{"compound": "AlB2-type NbB2", "space_group": "P6/mmm", "method": "GGA-PBEsol", "shear modulus [GPa]": 219, "E-modulus [GPa]": 530, "measured": "Young's modulus 630 GPa"}
{"compound": "CaMgSi", "space_group": "Pnma, #62", "system": "(101) surface", "method": "r2SCAN+rVV10", "E_surf [J m-2]": 1.02}
{"compound": "FeAlTiO5", "space_group": "C2/m, #12", "method": "r2SCAN+U", "shear modulus [GPa]": 82, "E-modulus [GPa]": 214}
{"compound": "Er3Cu4Ge4", "space_group": "Immm, #71", "system": "(114) surface", "method": "r²SCAN", "WF [eV]": 4.05}
{"compound": "LiCaAlF6", "space_group": "P-31c", "method": "PBE0", "total magnetic moment per atom [μ_B/atom]": 0.00}
{"compound": "CrNiB", "space_group": "Pnma, #62", "system": "spin-paired calculation", "method": "r²SCAN", "density [g cm⁻³]": 7.52, "cohesion energy [eV atom⁻¹]": 4.98, "electronic DOS g(E_F) [per eV per atom]": 0.732}
{"compound": "La3YO6", "space_group": "R-3, #148", "method": "r²SCAN", "depth of the hole polaron level [eV]": 1.17, "self-trapped hole (STH) binding energy [eV]": 0.47}
{"compound": "LuPtP", "space_group": "P-6m2, #187", "system": "(10-11) surface", "method": "r²SCAN", "E_surf [J m-2]": 1.24}
{"compound": "TlGaTe2", "space_group": "I4/mcm, #140", "system": "(110) surface", "method": "the study of adsorption in HSE06 (starting from r2SCAN+rVV10's structures)", "energy of adsorption of CO from the Heyd–Scuseria–Ernzerhof (HSE06) functional [eV]": -0.01}
{"compound": "Co8Ni3", "space_group": "C2/m, #12", "method": "r²SCAN", "formation energy from the elements [eV atom⁻¹]": 0.00}
{"compound": "Cs5AsS4Cl2", "space_group": "Amm2, #38", "system": "(120) surface", "method": "r²SCAN", "remark": "perhaps lowered by a distortion", "E_surf [J m-2]": 0.19}
{"compound": "AlSe", "space_group": "R3m, #160", "method": "HSE", "computed band-gap energy [eV]": 1.86}
{"compound": "W2NCl9", "space_group": "P21/c, #14", "method": "r2SCAN+rVV10", "density [g cm⁻³]": 3.93, "energy relative to competing phases [meV atom⁻¹]": 1, "cohesion energy [eV atom⁻¹]": 3.85}
{"compound": "MgCdGe2As4", "space_group": "I-4", "method": "DD-r2SCANH with spin-orbit coupling", "computed band-gap energy [eV]": 1.10}
{"compound": "Mn3Zn11", "space_group": "Immm, #71", "method": "r²SCAN", "remark": "the magnetic order is undecided", "maximum atomic magnetic moment μ_max [Bohr magnetons]": 3.87, "J_s [T]": 0.00, "absolute value of the spin polarization at E_F [%]": 0.00, "energy change from FM to the most stable non-FM ordering [meV per magnetic atom]": -6}
{"compound": "BaHf7AsO16", "space_group": "P1, #1", "method": "r2SCAN0", "remark": "the magnetic order is undecided", "maximum atomic magnetic moment μ_max [Bohr magnetons]": 0.15, "J_s [T]": 0.04, "energy change from FM to the most stable non-FM ordering [meV per magnetic atom]": 0.0}
{"compound": "cubic BAs", "system": "spin-paired calculation", "method": "HSEsol", "computed E_g (direct) [eV]": 4.11, "density [g cm⁻³]": 5.32, "measured": "BAs (zinc blende, F-43m): smallest direct gap 4.12 eV (300 K, spectroscopic ellipsometry); BAs (zincblende, F-43m): density 5.22 g/cm³ (300 K)"}
{"compound": "Co3Ni9P4", "space_group": "P1, #1", "method": "r²SCAN", "total magnetic moment per atom [μ_B/atom]": 0.00}
{"compound": "CuIn3Se5", "space_group": "P1, #1", "method": "r2SCAN+rVV10, with faces that a learned potential relaxed and DFT didn't", "E_f (5 nm NP, from slabs relaxed by MLIP, not DFT) [eV atom⁻¹]": -0.475}
{"compound": "TcIr7", "space_group": "Fm-3m, #225", "system": "(111) surface, slab: large", "method": "RPBE", "RPBE E_ad(H2O) [eV]": -0.43, "RPBE E_ad(NH3) [eV]": -0.97, "difference in adsorption energies ΔΔE_ads(H2O − NH3) at the RPBE level [eV]": 0.54}
{"compound": "BaCuSn3", "space_group": "I4mm, #107", "method": "r²SCAN", "K_0 [GPa]": 53}
{"compound": "Y7Zr8TaN16", "space_group": "P-1, #2", "method": "r²SCAN", "volume [Å³/atom]": 12.9}
{"compound": "cubic diamond (C)", "method": "r²SCAN", "K_0 [GPa]": 451, "measured": "bulk modulus 450 GPa (diamond)"}
{"compound": "AcAlO3", "space_group": "Pm-3m, #221", "method": "HSE06 with spin-orbit coupling where it matters, at 300 K", "HSE06 electron DOS mass [m0]": 0.68}
{"compound": "Sr3SeO6", "space_group": "R-3, #148", "method": "r²SCAN", "total magnetic moment per atom [μ_B/atom]": 0.00}
{"compound": "Cu8GaAl7O16", "space_group": "R-3m", "method": "B3LYP", "total magnetic moment per atom [μ_B/atom]": 0.00}
{"compound": "Ta2WSn", "space_group": "P42/mmc, #131", "system": "(001) surface", "method": "r²SCAN", "E_surf [J m-2]": 2.50}
{"compound": "Fe14CoAl", "space_group": "Cmmm, #65", "method": "r²SCAN", "shear modulus [GPa]": 79, "E-modulus [GPa]": 206}
{"compound": "AgGa31Sb8As24", "space_group": "R3m, #160", "method": "r²SCAN", "K_0 [GPa]": 65}
{"compound": "stannite-type Cu2CdGeTe4", "method": "HSE", "computed band-gap energy [eV]": 0.75}
{"compound": "K2Cu2SnTe4", "space_group": "Fmm2, #42", "method": "r2SCAN+rVV10", "shear modulus [GPa]": 17, "E-modulus [GPa]": 43}
{"compound": "In8BiAs7", "space_group": "F-43m, #216", "system": "(100) surface", "method": "r2SCAN+rVV10", "E_surf [J m-2]": 0.83}